Calculated properties

åkermanite (dicalcium magnesium disilicate) / r2SCAN meta-GGA / mean atomic volume: 12.7 Å^3/atom [observed: volume = 12.81 Å³/atom (300 K, diffraction)]
orthorhombic zirconium tin sulfide (ZrSnS₃) (Pnma) / PBE0 / cell parameter a: 9.491 Å / length of lattice vector b: 3.729 Å / lattice parameter c: 14.284 Å [observed: a = 9.188, b = 3.717, c = 13.839 Å (diffraction, on the paper's own axes)]
Na2Mg(CO3)2 (R-3) / BLYP, Reuss's bound, as under hydrostatic pressure / B0: 55 GPa [observed: bulk modulus = 71.1 GPa (single crystal, synchrotron single-crystal XRD in a diamond-anvil cell to 13.7 GPa)]
TmIn3 (Pm-3m) / r2SCAN meta-GGA / cell parameter a: 4.574 Å [observed: a = 4.561 Å (diffraction)]
beta-magnesium molybdate / PET-OMATPES (a learned potential that was trained on r²SCAN), at its own relaxed structure and not DFT's / heat of formation: -2.48 eV/atom [observed: formation enthalpy = -329.9 kcal/mol (298 K)]
monoclinic cobalt diphosphide (CoP₂) (P2₁/c) / PBE+U / mean atomic volume: 13.1 Å^3/atom
rutile-type magnesium hydride, r2SCAN-optimized structure / PBE0 / calculated bandgap: 5.58 eV
tetragonal Hf₂Au intermetallic (I4/mmm) / MACE-MPA-0 (a learned potential that was trained on PBE), at its own relaxed structure and not DFT's / mean atomic volume: 20.3 Å^3/atom [observed: volume = 20.19 Å³/atom (diffraction)]